When MnPt$_3$ (I4/mmm) is calculated with r2SCAN meta-GGA, the average volume per atom is 15.0 Å^3/atom. Experiment gives MnPt3 (Pm-3m) a volume of 14.83 Å³/atom (diffraction).
We ran r2SCAN meta-GGA on Rb$_4$RuO$_5$ (C2) and found that its elastic shear modulus is 14 GPa and its elastic modulus is 35 GPa.